| Formula | Space group | Case | Functional | Remark | Result | measured |
|---|---|---|---|---|---|---|
| Ta6GaSn | P-6m2, no. 187 | - | r²SCAN | - | mean density of states in a window of roughly ±0.2 eV centred on EF 1.061 states/eV per atom | - |
| PbCdSe2 | P-6m2, no. 187 | - | rev-vdW-DF2 | doubtful | mean density of states in a window of roughly ±0.2 eV centred on EF 0.319 states/eV per atom | - |
| NbAl | I4_1/amd, no. 141 | - | r²SCAN | - | mean density of states in a window of roughly ±0.2 eV centred on EF 0.529 states/eV per atom; mean Fermi speed 4.703 10⁵ m/s | - |
| W2Ta | I4/mmm | - | GGA-PBEsol | - | mean density of states in a window of roughly ±0.2 eV centred on EF 0.379 states/eV per atom; mean Fermi speed 8.240 10⁵ m/s; polarization-averaged intraband plasma energy 6.877 eV; intraband plasma frequency ωp (E ∥ ab) 7.067 eV; intraband plasma energy for polarisation parallel to the c axis 6.479 eV; ρ × λ (directional average) 9.671 10⁻¹⁶ Ω m² | - |
| NbS2 | P-3m1 | - | r2SCAN+rVV10 | - | mean density of states in a window of roughly ±0.2 eV centred on EF 0.520 states/eV per atom; mean Fermi speed 5.034 10⁵ m/s | - |
| ordered Ti0.5Hf0.5Si | Pmmm, no. 47 | - | GGA-PBEsol | - | mean density of states in a window of roughly ±0.2 eV centred on EF 0.492 states/eV per atom; mean Fermi speed 4.513 10⁵ m/s | - |
| Ir (iridium) | - | at p = 1.5 GPa | GGA-PBEsol | - | mean density of states in a window of roughly ±0.2 eV centred on EF 0.956 states/eV per atom; mean Fermi speed 7.614 10⁵ m/s; polarization-averaged intraband plasma energy 10.44 eV; ρ × λ (directional average) 3.741 10⁻¹⁶ Ω m² | Ir (Fm-3m): product of resistivity and mean free path = 3.8 10⁻¹⁶ Ω m² (film, 295 K, by Fuchs' model, Fuchs-Sondheimer fit of resistivity against thickness) |
| Sn4TaGe3 | P3m1 | - | GGA-PBE | - | mean density of states in a window of roughly ±0.2 eV centred on EF 0.608 states/eV per atom | - |
| WMo | Imma | +2.4% uniaxial strain along [010] | r²SCAN | - | mean density of states in a window of roughly ±0.2 eV centred on EF 0.488 states/eV per atom | - |
| CaCo2Ge2 | I4/mmm, no. 139 | with the lattice vectors of YCo2Ge2 | LDA | - | mean density of states in a window of roughly ±0.2 eV centred on EF 0.465 states/eV per atom | - |
| ZrPtSSe3 | P3m1, no. 156 | - | GGA-PBE | - | mean density of states in a window of roughly ±0.2 eV centred on EF 0.155 states/eV per atom | - |
| Ta3Mo2C5 | Immm | +2% biaxial strain in the (100) plane | GGA-PBE | - | mean density of states in a window of roughly ±0.2 eV centred on EF 0.459 states/eV per atom; strain energy Es 17.45 meV/atom; mean biaxial stress (tension positive) 12.34 GPa | - |